Calculated properties

We ran PBE+D3(BJ) on a freestanding sheet of tungsten molybdenum telluride WMoTe4 in Pm (2-layer stack) and found that its density of states within about 0.2 eV of the Fermi level is 0.223 states/eV per atom.

When GeSb2Se4 in R-3m is calculated with vdW-DF-C09 (remark: doubtful), the density of states within about 0.2 eV of the Fermi level is 0.339 states/eV per atom.

We ran DFT (PBE) on the (100) surface of Ta3Ga2 in P4/mbm (3.4 Å film) and found that its density of states within about 0.2 eV of the Fermi level is 0.985 states/eV per atom.

When the (001) surface of rock-salt indium phosphide in Fm-3m (slab thickness = 10.9 Å) is calculated with DFT (PBEsol) (remark: doubtful), the density of states within about 0.2 eV of the Fermi level is 0.466 states/eV per atom.

When the (110) surface of MoReS2Te2 in Imm2 (slab thickness = 5.1 Å) is calculated with rev-vdW-DF2, the density of states within about 0.2 eV of the Fermi level is 0.414 states/eV per atom.

When B20 nickel monosilicide in P213 is calculated with r2SCAN meta-GGA, the density of states within about 0.2 eV of the Fermi level is 0.320 states/eV per atom.

When the Mn-Zn compound MnZn in Pm-3m is calculated with DFT (PBE), the density of states within about 0.2 eV of the Fermi level is 0.494 states/eV per atom, the mean Fermi velocity is 3.122 10⁵ m/s, the spin polarisation near the Fermi level is -52.75 % and the largest spin moment on one atom is 2.790 μB. In the lab, Mn0.50Zn0.50 (alloy, β1, CsCl type, Pm-3m) shows an ordered moment of 3.4 μB (for Mn, canted, total Mn moment, neutron diffraction).

We ran PBE+D3(BJ) on a freestanding sheet of chromium cobalt oxide CrCo3O8 in R-3m (2-layer stack) and found that its density of states within about 0.2 eV of the Fermi level is 0.760 states/eV per atom and its largest spin moment on one atom is 1.362 μB.

When the Al-Cu compound AlCu in P4/mmm is calculated with DFT (PBEsol), the density of states within about 0.2 eV of the Fermi level is 0.329 states/eV per atom and the mean Fermi velocity is 9.475 10⁵ m/s.

We ran DFT (PBEsol) on the (100) surface of titanium tantalum nitride TiTaN in Cmmm (slab thickness = 7.0 Å) and found that its density of states within about 0.2 eV of the Fermi level is 0.874 states/eV per atom.

When heazlewoodite (nickel subsulfide) is calculated with r2SCAN meta-GGA, the density of states within about 0.2 eV of the Fermi level is 0.387 states/eV per atom.

When the (010) surface of W-Mo compound W5Mo in Cmmm (slab thickness = 6.8 Å) is calculated with DFT (PBEsol) (remark: doubtful), the density of states within about 0.2 eV of the Fermi level is 0.953 states/eV per atom.

When the (10-10) surface of diniobium carbide (Nb2C) in P-3m1 (slab thickness = 10.9 Å) is calculated with revPBE, the density of states within about 0.2 eV of the Fermi level is 0.640 states/eV per atom.

We ran RPBE on the (010) surface of vanadium niobium sulfide VNbS4 in Cmmm (slab thickness = 16.6 Å) and found that its density of states within about 0.2 eV of the Fermi level is 0.623 states/eV per atom.

When Ta2AsP in Imm2 is calculated with optB88-vdW, the density of states within about 0.2 eV of the Fermi level is 0.123 states/eV per atom.

When a (10-10)-oriented slab of Ta-W compound TaW2 (≈8-Å-thick layer, film plane {211} in the underlying cubic frame, outermost W exchanged for Re) is calculated with DFT (PBE), the density of states within about 0.2 eV of the Fermi level is 0.871 states/eV per atom.

We ran DFT (PBEsol) on the (101) surface of CuO in P42/mmc (5.0 Å film) and found that its density of states within about 0.2 eV of the Fermi level is 0.655 states/eV per atom.

We ran r2SCAN meta-GGA on the Ni-Ru compound NiRu in P4/mmm and found that its density of states within about 0.2 eV of the Fermi level is 1.172 states/eV per atom and its mean Fermi velocity is 4.313 10⁵ m/s.

We ran DFT-LDA on a freestanding sheet of tin copper oxide SnCuO2 in P4mm (3-layer stack) (remark: doubtful) and found that its density of states within about 0.2 eV of the Fermi level is 0.487 states/eV per atom.

When the (111) surface of Au in Fm-3m (4.7 Å film) is calculated with DFT (PBE) (remark: doubtful), the density of states within about 0.2 eV of the Fermi level is 0.303 states/eV per atom.

We ran PBE+D3 on CuBiOTe in P4/nmm (remark: doubtful) and found that its density of states within about 0.2 eV of the Fermi level is 0.064 states/eV per atom.

When the (101) surface of Ni-In compound NiIn2 in I4/mcm (slab thickness = 10.5 Å) is calculated with r2SCAN meta-GGA (remark: doubtful), the density of states within about 0.2 eV of the Fermi level is 0.574 states/eV per atom.

When the Ga-Al compound GaAl in Aem2 is calculated with LDA (VWN), the density of states within about 0.2 eV of the Fermi level is 0.170 states/eV per atom.

When a sheet of VS2 in P-3m1 (1 layer) is calculated with DFT-LDA, the density of states within about 0.2 eV of the Fermi level is 0.792 states/eV per atom.

When the Ca-Sn compound CaSn in Cmcm is calculated with DFT (PBE), the density of states within about 0.2 eV of the Fermi level is 0.503 states/eV per atom.

When the (110) surface of Pt-Hg-Sn compound PtHgSn in F-43m (slab thickness = 6.8 Å) is calculated with DFT (PBEsol), the density of states within about 0.2 eV of the Fermi level is 0.597 states/eV per atom.

When the (11-20) surface of strontium subnitride (Sr2N) in R-3m (slab thickness = 9.5 Å) is calculated with DFT-LDA, the density of states within about 0.2 eV of the Fermi level is 0.332 states/eV per atom.

When NiPt in R-3m is calculated with DFT-LDA, the density of states within about 0.2 eV of the Fermi level is 1.627 states/eV per atom, the mean Fermi velocity is 3.156 10⁵ m/s, the spin polarisation near the Fermi level is -51.41 % and the largest spin moment on one atom is 0.658 μB. In experiments on Ni0.5Pt0.5 (alloy, Fm-3m), the ordered moment is 0.28 μB (for Ni, magnetic diffuse neutron scattering).

We ran PBE+D3(BJ) on the hafnium vanadium selenide HfVSe4 in P2/m and found that its density of states within about 0.2 eV of the Fermi level is 0.456 states/eV per atom, its spin polarisation near the Fermi level is 71.58 % and its largest spin moment on one atom is 1.200 μB.

When the (100) surface of Fe-Co-Ni compound Fe2CoNi in Imm2 (slab thickness = 4.9 Å) is calculated with DFT (PBE), the density of states within about 0.2 eV of the Fermi level is 0.898 states/eV per atom, the spin polarisation near the Fermi level is -63.69 % and the largest spin moment on one atom is 2.894 μB.

When the (11-20) surface of copper zinc sulfide CuZnS2 in P3m1 (slab thickness = 7.3 Å) is calculated with DFT (PBEsol), the density of states within about 0.2 eV of the Fermi level is 0.473 states/eV per atom.

We ran DFT-LDA on the titanium chromium phosphide TiCrP in P-62m and found that its density of states within about 0.2 eV of the Fermi level is 0.530 states/eV per atom.